[PBEsol] In3P2Sb in P2: lattice parameter a = 6.071 Å, b-axis lattice constant = 6.090 Å, c = 9.591 Å
[LDA] copper: volume = 11.1 Å³ per atom [experiment: volume = 11.60 Å³/atom (diffraction)]
[PBE+D3] monoclinic ordered Cs0.5Rb0.5GaS2 in C2: volume = 30.8 Å³ per atom
[PBEsol] Ni3In2Bi2 in C2/m, (110) surface, 7.9 Å film (remark: doubtful: it includes the strain energy of another functional's geometry): specific surface energy = 1.00 J/m^2
[PBE] BiSbTe2Se, freestanding sheet: enthalpy of mixing from the two-dimensional end members Bi2Te2Se and Sb2Te2Se of the same structure type = 1.297 meV atom⁻¹
[PBEsol+D3] SbAsO4, nitrogen on the oxygen site (N_O) (site 3 of 3) in a sheet, 1 in 16: total spin moment m_s of the cell = 1 μ_B, largest local spin magnetic moment μ_spin = 0.734 μ_B
[PBE] trigonal ordered Hg0.5Zn0.5Se in P3m1, (11-20) surface plane, 8.3 Å film: ionisation energy = 5.60 eV
[optB88-vdW] rhombohedral Li2CdSiGe2 in R3m, zinc on the lithium site (Zn_Li) (site 2 of 2), 1 in 8: DOS within ~0.4 eV of E_F = 0.237 states/eV per atom
[AM05] cubic indium(III) nitride: volume = 15.9 Å³ per atom [experiment: InN (P63mc): volume = 15.39 Å³/atom (diffraction)]
[PBEsol] jadeite (NaAlSi2O6): direction-averaged hole mass m_h (harmonic mean) = 2.574 mₑ
[PBE] tetragonal ordered CsBr0.5I0.5 in P4/mmm, (110) surface plane, 6.2 Å film: ionisation energy = 5.11 eV
[PBE] zabuyelite (Li2CO3) in C2/c, (001) surface, 8.4 Å film (remark: doubtful: it includes the strain energy of another functional's geometry): specific surface energy = 0.18 J/m^2